DFT results

Within optB86b-vdW, 3R-niobium disulfide is found to have an E_f of -1.13 eV atom⁻¹. Experimentally, NbS2 (phase not stated) has a formation enthalpy of -356 kJ/mol (298.15 K).

SrHgO2 [P63/mmc] was studied in HSEsol, where its E_f equals -1.76 eV atom⁻¹.

K3TaSe4 [I-43m] was studied in HSE06, where its E_f equals -1.24 eV atom⁻¹.

Li3AlS3 [P1] was studied in r2SCAN+rVV10, where its E_f equals -1.45 eV atom⁻¹.

Na2C2O5 [P21] was studied in PBEsol, where its E_f equals -1.67 eV atom⁻¹.

Within r2SCAN, CaIr4Ga4 [P4/mmm] is found to have an E_f of -0.56 eV atom⁻¹.

Within r2SCAN, Lu2Ni3Si [P63/mmc] is found to have an E_f of -0.67 eV atom⁻¹.

Within r2SCAN, hexagonal lanthanum oxysulfide (without spin polarization) is found to have an E_f of -3.46 eV atom⁻¹. As measured, La2O2S (P-3m1) has a formation enthalpy of -1724 kJ/mol (powder, average of compiled experimental values).